First-principles data

Formula	Space group	Case	experimental value	Theory	Remark	Result
the first intermediate in the aqueous cleavage of the In-O bond of In(OH)2(H2O)-OSn(OH)3 (a cluster model of an oxide of In, Ga, Zn or Sn, such as IGZO or ITO) by HF2⁻	-	3 further explicit waters, etchant at 1 mol/L, a path on which the metal first binds the new group; at this point: with the bond whole and a new group other than water on the metal	-	B3LYP-D4/C-PCM	-	d(In–O) for the bond to the leaving group 2.212 Å; length of the new In-F bond 2.085 Å; entering group–reaction centre–leaving group bond angle 94 °
amorphous oxide with a metal composition of In:Ga:Zn = 4:1:1	-	O atom (bonded to 4 In at 2.06 to 2.27 Å), defect-free, quenched sample 2	-	LAK on r²SCAN geometries	such values missed their lab check; a learned potential made the glass	electric quadrupole coupling constant C_Q of the O-17 nucleus -1.74 MHz
ferroelectric orthorhombic (Pca2_1) Hf₀.₇₅Zr₀.₂₅O₂ with 3.12% uncompensated oxygen vacancies (per O site)	-	stress-free, one quasi-random Hf24Zr8O62 cell, single domain, axis 1 the long one and 3 along the polarization as counted from fluorite	-	r²SCAN+rVV10	not checked against measurements	C44 95 GPa; C55 95 GPa; C66 137 GPa
α-cristobalite SiO₂(101) surface with 4.9 single silanols/nm²	-	etch step (*O)3SiCl + HCl(g) → (*O)2SiCl2 + *OH (HCl breaking the Si-O back bond), 1.63 nm² cell	-	r²SCAN+rVV10	not checked against measurements	reactant adsorption energy (negative if bound) -0.35 eV; ΔE_rxn from isolated reactants to product 0.88 eV; reaction energy E_rxn of product formation at the best site located, referenced to infinitely separated reactants 0.08 eV
Mn at the (11-22)[1-100] symmetric tilt boundary in hexagonal close-packed Ru	-	substituting for Ru, 4.23 solute atoms per nm²	-	DFT-r2SCAN	-	minimum Mn-Ru distance 2.61 Å; Bader-analysis charge state of the manganese solute (negative = electrons gained) 0.72 e; extra boundary-normal displacement of the grains compared with the clean boundary (positive = expansion) -0.01 Å; moment on the Mn solute atom 3.32 Bohr magnetons
gas-phase reaction Co(EtCp)2 + NH3 → Co(EtCp)(NH2) + EtCpH	-	-	-	ωB97M(2)//PBE0-D3(BJ)	not checked against measurements; the saddle lies below the separated products; a ground state's spin is unsure; the products need a change of spin; the barrier from the reactants' complex may be much higher	ΔH^‡ at 298 K for one step, referenced to isolated reactants 172.3 kJ mol⁻¹
an O vacancy in amorphous In-Ga oxide (In:Ga = 3:1)	-	Fermi level at the conduction band minimum, against ½O2	-	HISS	a learned potential made the glass; not checked against measurements; some of its traps are shallow in r2SCAN, and may ionise in a larger cell	formation energy standard deviation among defect sites, charge 0 0.45 eV
slab model of the antipolar orthorhombic Pbca HfO₂ (001) surface (free-standing, 2 cation layers)	-	indexed on a 10.0 × 5.2 × 5.0 Å cell, bare	-	LDA on r²SCAN+rVV10 geometries	not checked against measurements	bulk energy difference ΔE, parent phase minus monoclinic (P21/c) phase 28.9 meV per cation
amorphous In-Ga oxide (In:Ga = 1:1)	-	O atom (bonded to 2 In and 1 Ga at 1.85 to 2.12 Å), defect-free, quenched sample 3	-	r²SCAN with semicore states	such values missed their lab check; a learned potential made the glass	electric quadrupole coupling constant C_Q of the O-17 nucleus 6.12 MHz
orthorhombic ordered Hf₀.₅Zr₀.₅O₂	Cmmm	Cr substituting for Hf	-	DFT-HSE06	less sure for a partly filled d or f shell; the host's gap may be too narrow; this method missed its lab check	trap level Et − Ev (-/2-) 4.38 eV; trap depth Ec − Et (-/2-) 0.94 eV
amorphous SiN:H network in which H makes up 20% of the atoms (Si₄₄N₆₂H₂₆ cell)	-	reaction Si-H + H2O → Si-OH + H2 of one molecule with one Si-H bond, mean over 3 typical bonds	-	r²SCAN+rVV10	barely checked against measurements; the glass is a bond-switching model; probably about 0.2 eV too low, to judge by coupled cluster on molecules	TS energy (relative to the isolated molecule and bare glass) 1.51 eV; barrier to reaction from the molecule's energetically most favourable state beside the bond 2.25 eV
Pca2_1 Hf₀.₅Zr₀.₅O₂(111) ferroelectric capacitor with V(111) electrodes under short-circuit boundary conditions	-	6 cation planes thick, ordered alloy, bcc V strained to fit the film, abrupt single-domain model, polarization counted from cubic fluorite	-	PBEsol on r²SCAN+rVV10 geometries	the same calculation in HSE06 missed its lab check; an electrode reconstructed	n-type Schottky barrier with polarisation pointing away from the interface 0.81 eV; electron injection barrier at the electrode to which the polarization points 0.98 eV; hole barrier height for polarization directed away from the interface 3.20 eV; φBp at the interface where P points from the film into the electrode 3.03 eV
hydroxylated rutile SnO2(110), with 4.7 terminal OH and 4.7 bridging OH per nm², after adsorbing 6.2 HF per nm²	-	1.29 nm² cell	-	r²SCAN+rVV10	from a provisional projection; sensitive to the slab's thickness	mean ICOHP for H-O pairs where the added H binds to 1 O -9.24 eV; ICOBI_avg (H–O) for added H with 1 H–O bonds 0.75
gas-phase dissociation SiMe2(OMe)⁻ → SiMe(OMe) + CH3⁻	-	-	-	ωB97M-V//ωB97X-D3(BJ)	not checked against measurements	E_diss at 0 K 3.05 eV
Si(100)-(2×1) with one Cl on each dimer atom and adsorbed H₂S	-	coverage 0.85 per nm², intact	-	RPA+rSE@PBEsol//r²SCAN+rVV10	not checked against measurements	E_slab+ads − E_slab − E_ads,free -0.17 eV
cubic molybdenum	Im-3m	vacancy-mediated jump of one Si solute atom into an adjacent vacant Mo site, 2.73 Å jump with fractional vector 0.5, 0.5, 0.5	-	RPBE	not checked against measurements	energy barrier Eb 0.39 eV
polycrystalline L12 Al3Sc interconnect line with a 0.5 nm nonconducting liner	-	trench twice as deep as wide, 295 K, diffuse walls, grains as long as the conductor is wide	-	PBEsol + a Boltzmann-Landauer line model	not checked against measurements; some of the line model's inputs missed their lab checks; the grain boundaries' resistance may depend on the cell	line resistance per unit length at 8 nm trench width 4180 Ω/μm; line resistance per unit length at 10 nm trench width 2090 Ω/μm; line resistance per unit length at 15 nm trench width 626 Ω/μm; line resistance per unit length at 20 nm trench width 275 Ω/μm; line resistance per unit length at 50 nm trench width 24.0 Ω/μm
orthorhombic Sr₂Pd₂Al	Fdd2	axes c < a < b	a = 10.415, b = 15.582, c = 6.044 Å (293 K, diffraction, on the paper's own axes)	DFT-r2SCAN	-	lattice parameter a 10.417 Å; lattice parameter b 15.693 Å; lattice parameter c 6.037 Å
decomposition of surface-bound O₂ to 2 surface-bound oxygen atoms on Rh(111) already carrying 11.9 O per nm²	-	1.01 nm² cell	-	r²SCAN+rVV10//rev-vdW-DF2	the same calculation in rev-vdW-DF2 missed its lab check on clean surfaces' barriers; any barrier to entering the layer is left out; the slab's lower magnetic state isn't used	ETS relative to the gas-phase reactant 0.04 eV
gas-phase proton-transfer reaction SiH(CH₃)₃ + HCl → SiHCl(CH₃)₂ + CH₄	-	-	-	PBE0-D3(BJ)//ωB97X-D3(BJ)	the same calculation in ωB97M-V missed its lab check on activation energies	activation enthalpy ΔH‡ at 298 K for the singlet pathway from isolated reactants 133.0 kJ mol⁻¹
amorphous In-Ga-Zn oxide (In:Ga:Zn = 1:1:2)	-	O atom (bonded to 1 In, 1 Ga and 1 Zn at 1.83 to 2.11 Å), defect-free, quenched sample 2	-	HSE06 on r²SCAN geometries	such values missed their lab check; a learned potential made the glass	electric quadrupole coupling constant C_Q of the O-17 nucleus 6.05 MHz
HCl-covered hydroxylated anatase TiO₂(001) (terminal OH density 4.7 nm⁻², HCl coverage 4.7 nm⁻²)	-	1.28 nm² cell	-	r²SCAN+rVV10	from a provisional projection	mean ICOHP for Cl-Ti pairs where the added Cl binds to 1 Ti -3.02 eV; ICOBI_avg (Cl–Ti) for added Cl with 1 Cl–Ti bonds 0.58
the reaction CH3C(O)CHCC* → CH2C(O)CHCC* + H* on Si-terminated CoSi2(111)	-	-	-	optB88-vdW//rev-vdW-DF2	the same calculation in rev-vdW-DF2 missed its lab check; the surface itself rearranges	activation energy (Ea) relative to the adsorbed reactant state 1.45 eV
amorphous oxide with a metal composition of In:Ga:Zn = 4:2:3	-	O atom (bonded to 2 In and 1 Ga; 3.76 Å from the defect) at an O vacancy (charge 0; the missing O was bonded to 1 In, 1 Ga and 1 Zn; nearest metals Ga at 1.5 Å, In at 1.7 Å, Zn at 2.3 Å, In at 3.2 Å and Zn at 3.4 Å)	-	DFT-r2SCAN	such values missed their lab check; a learned potential made the glass	electric quadrupole coupling constant C_Q of the O-17 nucleus 4.16 MHz; EFG asymmetry parameter η 0.81